We ran r²SCAN+rVV10 on Hf2SiAsTe2 (#115) and found that its average volume per atom is 22.9 Å³ per atom.
We ran HSE on the gallium aluminum tin oxide GaAlSnO5 (#12) and found that its average volume per atom is 12.1 Å³ per atom.
We ran r²SCAN on LiHg3 (Fm-3m) and found that its average volume per atom is 21.9 Å³ per atom.
When BeSrSiO4 (#82) is calculated with r²SCAN, the average volume per atom is 12.5 Å³ per atom.
We ran r²SCAN on MgNiPdSn2 (P3m1) and found that its average volume per atom is 18.5 Å³ per atom.
When Nb3Sb2Se5 (I-43m) is calculated with HSE, the average volume per atom is 20.2 Å³ per atom.
When CsYZnTe3 (Cmcm) is calculated with r²SCAN, the average volume per atom is 36.9 Å³ per atom. When it is measured, the volume is 35.46 Å³/atom (153 K, diffraction).
We ran r²SCAN on CoNi3Be4 intermetallic (#229) and found that its average volume per atom is 8.6 Å³ per atom.
When the scandium ruthenium carbide ScRu3C (#221) is calculated with r²SCAN, the average volume per atom is 13.3 Å³ per atom.
When the tantalum nickel hydride Ta4Ni2H3 (#115) is calculated with r²SCAN, the average volume per atom is 11.2 Å³ per atom.
When the cesium lead tin fluoride Cs2PbSnF6 (#146) is calculated with r²SCAN+rVV10, the average volume per atom is 21.4 Å³ per atom.
When ICl3 (P-1) is calculated with r²SCAN+rVV10, the average volume per atom is 29.5 Å³ per atom. Experimentally, it has a volume of 29.24 Å³/atom (123 K, diffraction).
When Ba2RhH6 (Fm-3m) is calculated with r²SCAN, the average volume per atom is 14.5 Å³ per atom.
We ran r²SCAN on Sr3CaPt intermetallic (#221) and found that its average volume per atom is 43.1 Å³ per atom.
When the lithium palladium boride LiPd2B (#160) is calculated with r²SCAN, the average volume per atom is 13.1 Å³ per atom.
We ran r²SCAN on the potassium barium vanadium oxide KBaVO4 (#62) and found that its average volume per atom is 17.0 Å³ per atom. Experimentally, KBaVO4 (Pnma) has a volume of 17.08 Å³/atom (diffraction).
When the mercury titanium oxide HgTiO3 (#12) is calculated with r²SCAN+D4, the average volume per atom is 13.7 Å³ per atom.
When Hg2Zn2S3O12 (#5) is calculated with r²SCAN+rVV10, the average volume per atom is 13.0 Å³ per atom.
When the strontium magnesium chloride SrMg2Cl6 (#162) is calculated with r²SCAN+rVV10, the average volume per atom is 24.9 Å³ per atom.
When MgCu2ZnGe2 (P4/nmm) is calculated with r²SCAN, the average volume per atom is 15.6 Å³ per atom.
When Zn(OH)2 (P212121) is calculated with r²SCAN+rVV10, the average volume per atom is 10.3 Å³ per atom. Experimentally, Zn(OH)2 (P212121) has a volume of 10.65 Å³/atom (50 K, diffraction).
When the scandium copper silicide ScCuSi (#186) is calculated with r²SCAN, the average volume per atom is 15.6 Å³ per atom.
We ran vdW-DF3-opt2 on NbTe2 (C2/m) and found that its average volume per atom is 26.2 Å³ per atom.
We ran r²SCAN on NaPdAg intermetallic (#216) and found that its average volume per atom is 21.4 Å³ per atom.
We ran r²SCAN on CaPd2Au3 intermetallic (#191) and found that its average volume per atom is 19.6 Å³ per atom.
When ordered K1.5Na0.5AuP (#11) is calculated with r²SCAN+rVV10, the average volume per atom is 25.7 Å³ per atom.
When LiCuAl intermetallic (#194) is calculated with GGA-PBEsol, the average volume per atom is 13.5 Å³ per atom.
When β-AuSe is calculated with r²SCAN+rVV10, the average volume per atom is 23.4 Å³ per atom. Measurements on it find a volume of 23.02 Å³/atom (diffraction).
We ran r²SCAN+rVV10 on PI3 (P63) and found that its average volume per atom is 39.5 Å³ per atom.
We ran r²SCAN on Li2PdAg3 (P-3m1) and found that its average volume per atom is 15.7 Å³ per atom.
We ran r²SCAN on the lithium thallium bismuth fluoride Li2TlBi3F16 (#81) and found that its average volume per atom is 13.8 Å³ per atom.
We ran r²SCAN+rVV10 on the cesium yttrium telluride CsYTe2 (#156) and found that its average volume per atom is 38.9 Å³ per atom.